Within PBE0@PBE, a neutral Ge-on-Sn antisite in SnGeO2 (space group P4/nmm) (under -0.75% of biaxial strain in the (001) plane, 32-atom cell) is found to have a calculated widest gap near the Fermi level of 2.159 eV and a calculated gap between filled and empty levels of 2.159 eV.
A neutral selenium vacancy (V_Se) (site 2 of 3) in W₄S₅Se₃ (space group Cm, #8) (24-atom supercell) was studied in HSE06@PBE, where its calculated widest gap near the Fermi level equals 0.983 eV and its calculated gap between filled and empty levels equals 0.983 eV.
Within PBEsol+D3(BJ), MgCdZn₄O₆ (space group Pmm2, #25) is found to have a calculated widest gap near the Fermi level of 0.736 eV and a calculated gap between filled and empty levels of 0.736 eV.
HfZrO₄ (space group I-4m2, #119) was studied in r²SCAN, where its calculated widest gap near the Fermi level equals 4.637 eV and its calculated gap between filled and empty levels equals 4.637 eV.
Within r²SCAN, a neutral Zn vacancy (4-fold site) in ZnSiO3 (space group Cm) (40-atom cell) (remark: doubtful: it relaxed to a cell whose proportions differ from the given one's by over 8%) is found to have a calculated widest gap near the Fermi level of 2.396 eV and a calculated gap between filled and empty levels of 2.396 eV.
Within r2SCAN+rVV10, substitutional tellurium on the selenium site (Te_Se) (next to 3 Sn) in HfSnS₂Se₂ (space group P3m1, #156) (substituted fraction x = 1/8) is found to have a calculated widest gap near the Fermi level of 0.605 eV and a calculated gap between filled and empty levels of 0.605 eV.
Within LDA, substitutional niobium on the titanium site (Nb_Ti) in TiNiSn (space group I-4m2, #119) (doped with 25% niobium and biaxially strained by +0.75% in the (001) plane) is found to have a calculated widest gap near the Fermi level of 0.556 eV and a calculated gap between filled and empty levels of 0.000 eV.
Within HSE06@PBE, a neutral H interstitial in wurtzite AlN (space group P63mc) (48-atom cell) is found to have a calculated widest gap near the Fermi level of 2.474 eV, a calculated gap between filled and empty levels of 2.175 eV, a net spin moment of the cell of 1 μB and a largest spin moment on one atom of 0.187 μB. Experiment gives undoped AlN (2H, P63mc) a band gap of 6.2 eV (300 K).
Substitutional nitrogen on the oxygen site (N_O) in cuprite Cu₂O (substituted fraction x = 1/8) was studied in PBE (remark: doubtful), where its calculated widest gap near the Fermi level equals 0.583 eV. Measurements on undoped Cu2O (Pn-3m) find a band gap of 2.17 eV (300 K, direct).
Within HSE06@PBE, substitutional sulfur on the chlorine site (S_Cl) (2-fold site) in ZrCl₄ (space group P-1, #2) (substituted fraction x = 1/24) is found to have a calculated widest gap near the Fermi level of 2.481 eV, a calculated gap between filled and empty levels of 2.011 eV, a net spin moment of the cell of 1 μB and a largest spin moment on one atom of 0.423 μB.
Ga₂TeSe (space group P3m1, #156) was studied in HSE06@PBE, where its calculated widest gap near the Fermi level equals 0.930 eV and its calculated gap between filled and empty levels equals 0.930 eV. As measured, GaTe0.5Se0.5 (alloy, monoclinic, C2/m) has a band gap of 1.8 eV (nanostructure, photoluminescence).
KLiNb₂O₆ (space group C2, #5) was studied in r²SCAN, where its calculated widest gap near the Fermi level equals 4.036 eV and its calculated gap between filled and empty levels equals 4.036 eV.
Within PBEsol, In3Al2P5 (space group Imm2) is found to have a calculated widest gap near the Fermi level of 1.419 eV and a calculated gap between filled and empty levels of 1.419 eV. In experiments on In3Al2P5 (alloy, P63mc), the band gap is 2.23 eV (nanostructure, 300 K, photoluminescence).
Within r2SCAN+rVV10, a neutral interstitial copper atom (Cuᵢ) in cubic CdF₂ (24-atom supercell) is found to have a calculated widest gap near the Fermi level of 0.343 eV and a calculated gap between filled and empty levels of 0.000 eV. Experiment gives undoped CdF2 (cubic fluorite, Fm-3m) a band gap of 8.0 eV.
A nanosheet of MoS₂ was studied in r²SCAN, where its calculated widest gap near the Fermi level equals 1.767 eV and its calculated gap between filled and empty levels equals 1.767 eV.
Within WC, K₅Cl₃Br₂ (space group R-3m, #166) is found to have a calculated widest gap near the Fermi level of 4.718 eV and a calculated gap between filled and empty levels of 4.718 eV.
Neutral arsenic on the antimony site (As_Sb) (site 2 of 4) in InGaAlSb₂As (space group Pm, #6) (24-atom supercell) was studied in LAK, where its calculated widest gap near the Fermi level equals 0.236 eV and its calculated gap between filled and empty levels equals 0.236 eV.
Substitutional lithium on the zinc site (Li_Zn) (site 1 of 2) in Cd₂Zn₂S₃Se (space group P3m1, #156) (substituted fraction x = 1/8) was studied in PBE+D3(BJ), where its calculated widest gap near the Fermi level equals 1.275 eV and its calculated gap between filled and empty levels equals 0.000 eV.
Within PBEsol, substitutional boron on the carbon site (B_C) (site 5 of 6) in GeSi₅C₆ (space group P3m1, #156) (substituted fraction x = 1/24) is found to have a calculated widest gap near the Fermi level of 1.250 eV and a calculated gap between filled and empty levels of 0.000 eV.
Within PBE, Cr substituting for V in VO (space group R-3m) (1 in 16) is found to have a calculated widest gap near the Fermi level of 0.428 eV and a calculated gap between filled and empty levels of 0.428 eV.
Within HSE03, neutral gallium on the yttrium site (Ga_Y) in YIn₂GaO₆ (space group R3, #146) (40-atom supercell) is found to have a calculated widest gap near the Fermi level of 2.941 eV and a calculated gap between filled and empty levels of 2.941 eV.
Substitutional aluminum on the germanium site (Al_Ge) (6-fold site) in Ge₂SiN₄ (space group Imma, #74) (substituted fraction x = 1/8) was studied in PBE+D3, where its calculated widest gap near the Fermi level equals 2.449 eV and its calculated gap between filled and empty levels equals 0.000 eV.
Within HSE06+D3(BJ), substitutional tellurium on the iodine site (Te_I) (next to 6 Na) in KNa₃I₄ (space group Pm-3m, #221) (substituted fraction x = 1/16) (remark: doubtful: differences from other cells or methods may come from unequal k-meshes, smearings or other settings) is found to have a calculated widest gap near the Fermi level of 2.674 eV and a calculated gap between filled and empty levels of 1.122 eV.
Within HSE03, BiCuSeO (space group P4/nmm, #129) is found to have a calculated widest gap near the Fermi level of 1.169 eV and a calculated gap between filled and empty levels of 1.169 eV. When it is measured, the band gap is 0.8 eV (ZrSiCuAs type, approximate).
ZnIn2S4 (space group I41/amd) was studied in LAK, where its calculated widest gap near the Fermi level equals 2.472 eV and its calculated gap between filled and empty levels equals 2.472 eV. Experiment gives ZnIn2S4 (phase not stated) a band gap of 2.2 eV.
Substitutional chlorine on the fluorine site (Cl_F) in Rb₂SiF₆ (space group Fm-3m, #225) (substituted fraction x = 1/24) was studied in PBE0@PBE, where its calculated widest gap near the Fermi level equals 8.516 eV and its calculated gap between filled and empty levels equals 8.516 eV.
A neutral Sb-on-Te antisite (next to 3 Ge and 3 Sb) in a sheet of GeSb2Te4 (28-atom cell) was studied in PBE, where its calculated widest gap near the Fermi level equals 0.486 eV and its calculated gap between filled and empty levels equals 0.000 eV.
Within PBE, B₃P₂Sb (space group P3m1, #156) is found to have a calculated widest gap near the Fermi level of 0.259 eV and a calculated gap between filled and empty levels of 0.259 eV.
Substitutional barium on the potassium site (Ba_K) (6-fold site) in Rb₂K₂OBr₂ (space group Imm2, #44) (dopant: Ba, 25%) was studied in r2SCANh (remark: doubtful), where its calculated widest gap near the Fermi level equals 1.439 eV, its net spin moment of the cell equals 0.250 μB and its largest spin moment on one atom equals 0.022 μB.
Within HSE06, Li₅TaO₅ (space group C2/m, #12) is found to have a calculated widest gap near the Fermi level of 5.238 eV and a calculated gap between filled and empty levels of 5.238 eV.
GeSiO₄ (space group C2, #5) was studied in PBEsol0, where its calculated widest gap near the Fermi level equals 6.850 eV and its calculated gap between filled and empty levels equals 6.850 eV.
Within HSE06, WMoSe₂Te₂ (space group P3m1, #156) (remark: doubtful: the step to a band edge, which was taken from another method's bands, may not hold here) is found to have a calculated widest gap near the Fermi level of 0.974 eV and a calculated gap between filled and empty levels of 0.974 eV.